DFT results

rhombohedral lithium niobate (R3c), uniaxial [11-20] strain of +2.4%; PBE; mean atomic volume 11.0 Å^3/atom; vs measured: unstrained LiNbO3 (R3c): volume 10.62 Å³/atom (diffraction)
CsCl-type CsBr (Pm-3m); LDA; mean atomic volume 35.6 Å^3/atom